Calculated properties

ZrTiSi2 (space group Pmmm) was studied in DFT-PBEsol, where its V/N equals 16 A^3/atom.
Y2PdInSn4 (space group P4/mmm) (-3% uniaxial strain along [110]) was studied in DFT-PBEsol, where its V/N equals 23 A^3/atom.
AgBiO2 (space group P4mm) was studied in PBE+D4, where its V/N equals 15 A^3/atom.
Within DFT-PBEsol, LiNbS2 (space group P-3m1) is found to have a V/N of 16 A^3/atom. When LiNbS2 (P63/mmc) is measured, the volume is 15.49 Å³/atom (diffraction).
InSe5Sr2Y (space group Cmc21) was studied in MACE-MPA-0 (machine-learned potential), where its V/N equals 28 A^3/atom.
Ge2Ni3PdSi2 (space group Pm) (P = 2.5 GPa) was studied in CHGNet 0.3.0 (machine-learned potential), where its V/N equals 13 A^3/atom.
orthorhombic PtSi (space group Pnma) was studied in rev-vdW-DF2, where its V/N equals 15 A^3/atom. In experiments on PtSi (Pnma), the volume is 14.95 Å³/atom (diffraction).
Within DFT-PBEsol, Ba2ZrTe4 (space group I4/mmm) (-0.8% biaxial strain in the (001) plane) is found to have a V/N of 37 A^3/atom.